Crystal  Symmetry  Case  Functional  Remark  Result  experiment
Ge₃Si₃N₈  Imm2, no. 44  +0.75% uniaxial strain along [100]  GLLB-SC  -  theoretical smallest direct gap 3.754 eV  -
Ba2FeTaO6  Fm-3m  -  DFT-PBE  doubtful: the gap is so narrow that the bands may be inverted  electron effective mass 0.73 m_e  -
Hf₂N₂O  I4/mmm, no. 139  -  DFT-PBEsol  -  density 7.830 g/cm³; mean distance to the nearest neighbour 2.012 Å; lattice constant a 3.966 Å; lattice constant c 10.82 Å; mean distance from the Hf site to its 4 nearest neighbours 2.079 Å  -
KCaCO₃F  P6̄m2, no. 187  -  PET-OMat-S (machine-learned potential)  -  volume 14.9 Å³/atom  volume 14.34 Å³/atom (295 K, diffraction)
SnSi₃O₈  P3, no. 143  -  DFT-PBE  -  theoretical band gap 3.34 eV  -
MnGa4  Im-3m  -  PBE+rVV10L  doubtful  density of states within about 0.4 eV of the Fermi level 0.348 states/eV per atom  -
BaSrZr₂O₆  Amm2, no. 38  -  DFT (LDA)  doubtful: it includes the strain energy of another functional's geometry  formation energy -3.79 eV/atom  -
TiIrO₄  Cmmm, no. 65  +3.6% shear strain between [010] and [100]  DFT-PBE  -  density of states within about 0.2 eV of the Fermi level 0.395 states/eV per atom; energy relative to the unstrained cell 1.595 meV/atom; shear stress 1.296 GPa  -
Nb₂VCo₉  P6₃mc, no. 186  -  DFT-PBE  -  formation energy -0.05 eV/atom  -
MgZnSi₂N₄  P2₁, no. 4  -  GLLB-SC  -  electron effective mass 0.36 m_e  -
beta1-Cu₃Al  -  -  DFT (r2SCAN)  -  elastic constant C44 118.3 GPa; Poisson's ratio (Hill average) 0.370  -
O3-NaVS₂  -  -  DFT-PBEsol  not the ground state  volume 17.5 Å³/atom  NaVS2 (R3m): volume 16.98 Å³/atom (diffraction)
Mo₄S₂Se₃Te₃  P3m1, no. 156  -  rVV10  -  lowest optical phonon at the zone centre (negative if imaginary) 15.67 cm⁻¹  -
ScVGa₂  Pmmm, no. 47  -  DFT-PBEsol  -  density 6.287 g/cm³; mean distance to the nearest neighbour 2.667 Å; lattice constant a 2.795 Å; lattice constant b 3.855 Å; lattice constant c 5.768 Å; mean distance from the V site to its 12 nearest neighbours 2.752 Å  -
ScGaAlN₃  I4mm, no. 107  -2% biaxial strain in the (001) plane  MS2  -  hole mass (harmonic mean over directions) 0.343 m_e; energy relative to the unstrained cell 11.59 meV/atom; mean in-plane stress, positive in tension -9.374 GPa  -
AgCu2Sn  R-3m  -  PET-MAD-S 1.6 (machine-learned potential)  -  volume 15.8 Å³/atom  -
BaZrTe6  Amm2  +1.5% biaxial strain in the (001) plane  PBE+D3(BJ)  -  volume 30.8 Å³/atom  -
ScNbP₂I₂  Pm, no. 6  -  hybrid DFT (HSE06)  -  theoretical band gap 1.10 eV  -
lead dibromide  Cmce, no. 64  -  rev-vdW-DF2  without LO-TO splitting  highest zone-center phonon 144 cm-1  -
CoBiSbTe₄  -  free-standing 2D crystal  MS2  -  density of states within about 0.2 eV of the Fermi level 0.363 states/eV per atom; spin polarisation near the Fermi level 89.18 %; largest spin moment on one atom 1.106 μB  -
spinel CdY₂Se₄  -  -  CHGNet 0.3.0 (machine-learned potential)  -  volume 29.5 Å³/atom  -
Lu₄Ag₂LiCuS₈  Cm, no. 8  -1.5% biaxial strain in the (001) plane  PBEsol+D3(BJ)  doubtful  electron effective mass 0.70 m_e  -
K₂AgFeF₆  Fm3̄m, no. 225  -2% uniaxial strain along [111]  CHGNet 0.3.0 (machine-learned potential)  not the ground state  energy relative to the unstrained cell 0.269 meV/atom; uniaxial stress, positive in tension -0.299 GPa  -
Ba₂LaNbO₆  Fm3̄m, no. 225  -  HSE06@PBE  -  theoretical band gap 4.94 eV  -
γ-cesium tin tribromide  -  -  DFT-PBEsol  -  volume 35.8 Å³/atom  -
InAlP₂  R3m, no. 160  -2.4% uniaxial strain along [11-20]  GFN1-xTB (tight binding)  -  energy relative to the unstrained cell 3.456 meV/atom; uniaxial stress, positive in tension -1.993 GPa  -
MgGe₂ZnO₄  P3m1, no. 156  -  DFT-PBE  -  theoretical band gap 1.12 eV  -
silicon dioxide  P6₃22, no. 182  -1.2% biaxial strain in the (0001) plane  Tersoff (force field)  -  lowest optical phonon at the zone centre (negative if imaginary) -185.0 cm⁻¹  -
zinc-blende aluminum arsenide  -  -2% uniaxial strain along [111]  DFT-PBE  -  volume 23.3 Å³/atom  unstrained AlAs (F-43m): volume 22.67 Å³/atom (diffraction)
CdZnSSe  P3m1, no. 156  -2.4% uniaxial strain along [0001], other dimensions held  DFT (r2SCAN)  without LO-TO splitting  highest zone-center phonon 294 cm-1  -
CuF2  -  sheet  DFT-PBE  -  largest spin moment on one atom 0.698 μB  -
RuTiV₂O₈  Imm2, no. 44  -  MACE-MPA-0 (machine-learned potential)  without LO-TO splitting  highest zone-center phonon 681 cm-1  -